First-principles data

compound & symmetry & system & expt. & theory & remark & result \\
\hline
β-tin elemental silicon & I4$_{1}$/amd, tetragonal & uniaxial strain ε = -1.2% along [110] & unstrained Si (Fd-3m): volume = 20.02 Å³/atom (300 K, diffraction) & GFN1-xTB (tight binding) & - & volume 16.7 Å³ per atom \\
strontium tin titanium oxide (Sr$_{2}$SnTiO$_{6}$) & Amm2, orthorhombic & - & - & DFT-LDA & - & volume 12.4 Å³ per atom \\
Pb2FeNbO6 & P4/mmm & +1.5% biaxial strain in the (100) plane & - & GGA-PBEsol & - & net moment 0.37 μB per atom \\
cadmium zinc sulfide (Cd$_{3}$ZnS$_{4}$) & Cm, monoclinic & uniaxial strain ε = -1.2% along [100] & - & MACE-MPA-0 (machine-learned potential) & - & energy relative to the unstrained cell 0.567 meV/atom; uniaxial stress, positive in tension -0.607 GPa \\
A15 Mo$_{3}$Al & Pm$\bar{3}$n, cubic & -2.4% (001) biaxial strain & unstrained Mo3Al (Pm-3n): band gap = 0 eV (a metal, no gap) & GGA-PBE & - & calculated band gap 0.00 eV \\
zeta′-Au$_{5}$Sn & - & -0.75% (0001) biaxial strain & unstrained Au5Sn (R32): volume = 17.88 Å³/atom (diffraction) & PET-OMAD-S (machine-learned potential) & - & volume 17.7 Å³ per atom \\
magnesium nickel oxide (MgNi$_{2}$O$_{3}$) & P$\bar{3}$m1, trigonal & -2% (0001) biaxial strain & - & GGA-PBEsol & - & strain normal to the (0001) plane 1.934 % \\
hafnium titanium tantalum silicide (HfTiTa$_{2}$Si$_{8}$) & Pm, monoclinic & -2.4% (001) biaxial strain & - & GGA-PBEsol & - & density of states within about 0.4 eV of the Fermi level 0.400 states/eV per atom \\
ScB$_{2}$N$_{3}$ & P3m1, trigonal & in the AlB$_{2}$N$_{3}$ lattice & - & GGA-PBEsol & without LO-TO splitting & top optical phonon 1327 cm⁻¹ \\
Cs$_{2}$SnBr$_{4}$Cl$_{2}$ & I4/mmm, tetragonal & - & - & GGA-PBEsol & - & shear modulus (Hill average) 6.13 GPa; Young's modulus (Hill average) 15.48 GPa; elastic constant C11 20.56 GPa; elastic constant C12 4.69 GPa; elastic constant C13 7.61 GPa \\
TiGeSi & P2, monoclinic & 12 GPa & - & GGA-PBE & - & longest distance from Si to its first shell of neighbours 3.206 Å; change in volume -7.763 % \\
scandium yttrium nitride (Sc$_{4}$YN$_{5}$) & I4/mmm, tetragonal & - & - & PET-OMAD-S (machine-learned potential) & - & volume 11.8 Å³ per atom \\
cesium silver yttrium fluoride (Cs$_{2}$AgYF$_{6}$) & Fm$\bar{3}$m, cubic & - & - & SevenNet-l3i5 (machine-learned potential) & - & volume 20.7 Å³ per atom \\
magnesium zinc oxide (MgZnO$_{2}$) & R$\bar{3}$m, rhombohedral & - & MgZnO2 (alloy, P63mc): band gap = 4.5 eV (film) & mBJ & - & calculated band gap 4.55 eV \\
manganese zinc oxide (MnZnO$_{2}$) & P3m1, trigonal & uniaxial strain ε = +1.6% along [1$\bar{1}$00] & - & PBE+U & not the ground state & density of states within about 0.2 eV of the Fermi level 0.044 states/eV per atom; spin polarisation near the Fermi level 69.19 %; largest spin moment on one atom 4.480 μB \\
TaVH & Cm & +0.5% biaxial strain in the (001) plane & - & rSCAN & - & calculated band gap 0.00 eV \\
KCl (muriate of potash) & - & - & electronic permittivity = 2.17, refractive index = 1.49 (at 1064 nm) & GGA-PBE & - & mean electronic relative permittivity 2.281; long-wavelength refractive index (mean over directions) 1.510; birefringence (extraordinary less ordinary index) 0.000 \\
VSi$_{3}$C$_{4}$ & P3m1, trigonal & - & - & PET-OMat-S (machine-learned potential) & - & elastic constant C44 76.66 GPa; Poisson's ratio (Hill average) 0.255; longitudinal speed of sound in a polycrystal 10.05 km/s; transverse speed of sound in a polycrystal 5.764 km/s; elastic Debye temperature 862.9 K \\
tantalum niobium silicide (Ta$_{2}$NbSi$_{6}$) & C222, orthorhombic & - & - & GGA-PBE & - & volume 14.7 Å³ per atom \\
aluminum vanadium nitride (Al$_{3}$V$_{3}$N$_{8}$) & R$\bar{3}$m, rhombohedral & under biaxial strain of -4.5% in the (0001) plane, other dimensions fixed & - & PET-MAD-S 1.6+D3(BJ) (machine-learned potential) & - & energy relative to the unstrained cell 70.30 meV/atom; mean in-plane stress, positive in tension -29.01 GPa \\
Pt-Sn-Pb compound Pt$_{5}$SnPb & P4/mmm, tetragonal & - & - & GGA-PBE & - & density of states within about 0.2 eV of the Fermi level 0.280 states/eV per atom \\
mercury zinc sulfide (HgZnS$_{2}$) & P3m1, trigonal & uniaxial strain ε = -1.5% along [11$\bar{2}$0] & - & GGA-PBEsol & - & volume 22.1 Å³ per atom \\
InAl2BP4 & P3m1 & - & - & r²SCAN & - & lowest optical phonon at the zone centre (negative if imaginary) 57.01 cm⁻¹ \\
Fe-Co-Pd compound Fe$_{4}$Co$_{3}$Pd & P4/mmm, tetragonal & P4/mmm atomic arrangement with 50% mixed pairs & - & DFT-LDA & - & volume 10.5 Å³ per atom \\
GaAl7 & P4/mmm & - & - & optB86b-vdW & - & volume 16.6 Å³ per atom \\
magnesium cadmium zinc oxide (Mg$_{4}$CdZnO$_{6}$) & P$\bar{3}$m1, trigonal & - & - & DFT-LDA & - & calculated smallest direct gap 2.033 eV \\
Ni (nickel) & - & - & volume = 10.94 Å³/atom (293 K, diffraction) & r²SCAN & - & volume 10.5 Å³ per atom \\
scandium aluminum nitride (Sc$_{3}$AlN$_{4}$) & I4/mmm, tetragonal & - & - & GGA-PBEsol & doubtful & lowest optical phonon at the zone centre (negative if imaginary) 91.75 cm⁻¹ \\
GeO$_{2}$ (germanium(IV) oxide) & P4$_{1}$2$_{1}$2, tetragonal & 6 GPa & GeO2 (rutile, P42/mnm) at ambient pressure: band gap = 4.68 eV (10 K, optical absorption) & GW (G0W0@PBE) & - & calculated band gap 5.60 eV \\
Al4Sb3N & P-43m & - & - & PET-OMat-S (machine-learned potential) & - & lowest optical phonon at the zone centre (negative if imaginary) 80.76 cm⁻¹ \\
tin germanide (SnGe$_{4}$) & R3m, rhombohedral & - & - & GGA-PBE & - & lattice constant a 4.213 Å; lattice constant c 51.43 Å; density 5.159 g/cm³; mean distance to the nearest neighbour 2.532 Å; shortest distance from Ge to its first shell of neighbours 2.491 Å; longest distance from Ge to its first shell of neighbours 2.689 Å \\
Fe5Pd3Pt2 & R-3m & - & - & MACE-MPA-0 (machine-learned potential) & - & volume 14.4 Å³ per atom \\